According to MACE-MPA-0 (machine-learned potential), GaO (space group Immm) has a volume of 14 Å3/atom.
At the HSE06 level, tetragonal SrRuO3 (space group I4/mcm) (under uniaxial strain of -2% in the [001] direction) shows an electronic DOS in a window of about ±0.2 eV centered on the Fermi energy of 0.188 states/eV per atom, a spin polarization around the Fermi energy of -100 %, a highest spin magnetic moment among all atomic sites of 1.242 Bohr magnetons, an energy relative to the unstrained structure of 4.040 meV per atom and a uniaxial normal stress (compression negative) of -5.184 GPa. In the lab, SrRuO3 (Pnma) shows an ordered moment of 1.4 μB (for Ru, at a low temperature, by neutron diffraction, on a powder).